Computed values

SrCaCdAsSb [No. 36], uniaxially strained by +2% along [100] by M11 -> calculated band gap 5.2 eV
Cu2TeI6 [No. 148] by HSE06+D3 -> lowest optical phonon at the zone centre (negative if imaginary) 32.62 cm⁻¹
Pt5CdP [P4/mmm] by WC (remark: doubtful: it includes the strain energy of another functional's geometry) -> formation energy -0.4 eV/atom
Cu2MnSnSSe3 [Cm] by MACE-MPA-0 (machine-learned potential) -> shear modulus (Hill average) 17.19 GPa, Young's modulus (Hill average) 46.54 GPa, Poisson's ratio (Hill average) 0.354, longitudinal speed of sound in a polycrystal 3.868 km/s, transverse speed of sound in a polycrystal 1.839 km/s, elastic Debye temperature 215.7 K
KNaO [No. 129] by OFR2 -> volume 16 Å³/atom
KMgSb [No. 129] by r2SCAN meta-GGA (remark: doubtful: it includes the strain energy of another functional's geometry) -> formation energy -0.7 eV/atom
Rb2WO2F4 [C2/m] by r2SCAN meta-GGA -> lowest optical phonon at the zone centre (negative if imaginary) 57.82 cm⁻¹, mean electronic relative permittivity 2.515, long-wavelength refractive index (mean over directions) 1.586
Y2C3N6 [No. 12], -3% equibiaxial strain in (001) by HISS -> calculated smallest direct gap 4.254 eV, energy relative to the unstrained cell 13.50 meV/atom, mean in-plane stress, positive in tension -6.004 GPa
ZrRhAg2 [No. 139] by MS2 -> formation energy -0.4 eV/atom
Lu6WO12 [No. 148] by r2SCAN+D3(BJ) -> static dielectric constant 23
CaAl2As2 [R-3m] by PET-OMAD-S (machine-learned potential) -> volume 23 Å³/atom
CdZn3Se4 [No. 115], +0.75% equibiaxial strain in (110) by MS-PBEl -> volume 25 Å³/atom
NbTa3 [No. 131] by r2SCAN meta-GGA -> density 14.27 g/cm³, mean distance to the nearest neighbour 2.698 Å, lattice constant a 5.369 Å, lattice constant c 5.132 Å, mean distance from the Ta site to its first shell of neighbours 3.036 Å
NaVI3 [No. 194] by HSE06 hybrid DFT (remark: not the ground state) -> lowest optical phonon at the zone centre (negative if imaginary) -81.44 cm⁻¹
Ti3V2CrN6 [C2/m] by r2SCAN+rVV10 -> formation energy -1.6 eV/atom
ZrTi2S5Se [Cm] by r2SCAN+rVV10 (remark: doubtful: the gap is so narrow that the bands may be inverted) -> hole mass (harmonic mean over directions) 0.241 m_e
Zr2InAlC [No. 123] by PET-OMAD-S (machine-learned potential) -> elastic constant C44 76.44 GPa, Poisson's ratio (Hill average) 0.286, longitudinal speed of sound in a polycrystal 5.750 km/s, transverse speed of sound in a polycrystal 3.150 km/s, elastic Debye temperature 407.2 K
CaSn2 [P-3m1], +1.5% uniaxial strain along [11-20] by HISS -> calculated band gap 0.0 eV
In4AlAs2P3 [Imm2] by HSE06 hybrid DFT (remark: doubtful: it includes the strain energy of another functional's geometry) -> formation energy -0.4 eV/atom
SmGaSe2 [No. 6] by HISS -> net magnetic moment 1.3 μB/atom
Hf2ZrN [No. 65] by HSE06 hybrid DFT -> lowest optical phonon at the zone centre (negative if imaginary) 114.6 cm⁻¹
Na2CdSTe [No. 156] by MACE-MPA-0 (machine-learned potential) -> lowest optical phonon at the zone centre (negative if imaginary) 67.92 cm⁻¹
rock-salt LiF, -1.6% equibiaxial strain in (110) by GGA-PBEsol (remark: without LO-TO splitting) -> highest zone-center phonon frequency 362 cm-1; vs lab value: unstrained LiF (Fm-3m): highest zone-centre phonon = 305.2 cm⁻¹
LiHgBr3 [C2/m], +1% biaxial strain in the (001) plane by r2SCAN+D3(BJ) -> volume 29 Å³/atom